## HfNb3CN2 (space group Imm2)
DFT (PBEsol) results
enthalpy of formation: -1.10 eV/atom

## InBr2Cl (space group P1)
HSE06+D3(BJ) results
cell volume per atom: 28.7 Å3/atom

## indium aluminum antimonide (InAl3Sb4) (space group Pmm2)
HISS results
wavenumber of the lowest-lying optical phonon at the Brillouin zone centre (negative if imaginary): 53.89 1/cm

## ZrWSn2S8 (space group C2/m)
r2SCAN meta-GGA results
average distance from the W site to its 6 nearest neighbors: 2.416 Å

## wurtzite ZnTe, at 2 GPa
Stillinger-Weber (force field) results
cell volume per atom: 27.4 Å3/atom
expt.: ZnTe (P63mc) at ambient pressure: volume 27.59 Å³/atom (diffraction)

## intermetallic CaAgCu4 (space group F-43m)
DFT (PBEsol) results
electronic DOS in a window of about ±0.2 eV centered on the Fermi energy: 0.495 states/eV per atom
VRH shear modulus G: 36.76 GPa
modulus of elasticity (Hill average): 98.73 GPa
c11: 149.7 GPa
c12: 82.40 GPa
c44: 38.98 GPa

## BiLaLi2Se3S (space group Pm)
r2SCAN meta-GGA results
ρ: 5.304 g/cm³
average distance from each atom to its closest neighbor: 2.757 Å
lattice parameter a: 6.986 Å
unit cell dimension b: 4.163 Å
c-axis length: 7.291 Å
cell angle beta (conventional cell): 111.4 degrees

## lithium gold telluride (LiAuTe) (space group P63mc)
HSE12s results
calculated band gap: 0.00 eV

## MgAu2Al (space group P4/mmm)
AM05 results
enthalpy of formation: -0.50 eV/atom

## Na3TeF (space group Pm-3m), at 6 GPa
r2SCAN meta-GGA results
ε(0): 6.9

## Cd4Hg2S3TeSe2 (space group Cm)
HSE06 hybrid DFT results
remark: doubtful: it includes the strain energy of another functional's geometry
formation energy referenced to the Cm phases of Cd4Hg2S3Te3 and Cd4Hg2S3Se3: 9.066 meV atom⁻¹

## In3Al3NP5 (space group P3m1)
HSE06 hybrid DFT results
calculated minimum direct energy gap: 0.319 eV
hole eff. mass (directional harmonic avg.): 0.296 mₑ

## In2PtAg (space group P4/mmm)
SevenNet-l3i5 (machine-learned potential) results
remark: doubtful: it relaxed to a cell whose proportions differ from the given one's by over 8%
c11: 105.8 GPa
c12: 81.11 GPa
c13: 93.12 GPa
c33: 108.8 GPa
c44: 13.11 GPa

## Sr4SeS3 (space group Pm-3m)
PET-OMat-S (machine-learned potential) results
VRH shear modulus G: 30.65 GPa
modulus of elasticity (Hill average): 74.69 GPa
frequency of the highest optical mode at Γ in the computed cell: 191.5 1/cm
formation energy referenced to the Fm-3m phases of SrS and SrSe: 11.03 meV atom⁻¹
ν (Hill average): 0.219
longitudinal wave velocity of the polycrystalline aggregate: 4.736 km/s

## sodium lanthanum telluride (NaLaTe2) (space group R-3m)
HSE06 hybrid DFT results
θD^el: 182.5 K

## ZnGeN2 (space group R-3m), +1% biaxial strain in the (10-10) plane
DD-r²SCANH results
calculated minimum direct energy gap: 2.182 eV
expt.: unstrained ZnGeN2 (Pna21): band gap 3.42 eV (powder)

## Pb4GeTe5 (space group I4/mmm)
GFN1-xTB (tight binding) results
VRH shear modulus G: 44.71 GPa
modulus of elasticity (Hill average): 115.8 GPa
c11: 150.1 GPa
c12: 125.9 GPa
c13: -4.68 GPa
c33: 312.5 GPa

## altaite (PbTe), [110] axis strained uniaxially by +0.75%
PET-OMat-S (machine-learned potential) results
E_strained − E_unstrained: 0.216 meV atom⁻¹
uniaxial stress (tension positive): 0.252 GPa

## intermetallic Li2Ga (space group Cmcm), [010] axis strained uniaxially by -2%
DFT-LDA results
electronic DOS in a window of about ±0.2 eV centered on the Fermi energy: 0.227 states/eV per atom
E_strained − E_unstrained: 1.079 meV atom⁻¹
uniaxial stress (tension positive): -1.194 GPa

## aluminum sulfide (Al2S3) (space group I41md)
PET-MAD-S 1.6+D3(BJ) (machine-learned potential) results
cell volume per atom: 23.5 Å3/atom

## ScAgS2 (space group P-3m1)
r2SCAN meta-GGA results
ρ: 4.672 g/cm³
average distance from each atom to its closest neighbor: 2.641 Å
lattice parameter a: 3.720 Å
c-axis length: 6.433 Å
average distance from the S site to its 6 nearest neighbors: 2.686 Å

## Tl2Al2SSe3 (space group P3m1), (0001) plane strained biaxially by -2%
evGW0@r²SCAN results
calculated band gap: 0.41 eV

## intermetallic SrCaAu2Ga2 (space group P-3m1)
r2SCAN meta-GGA results
cell volume per atom: 23.2 Å3/atom

## intermetallic Ba2AgMg (space group Amm2)
DFT (PBEsol) results
vt (polycrystal): 1.350 km/s
θD^el: 133.8 K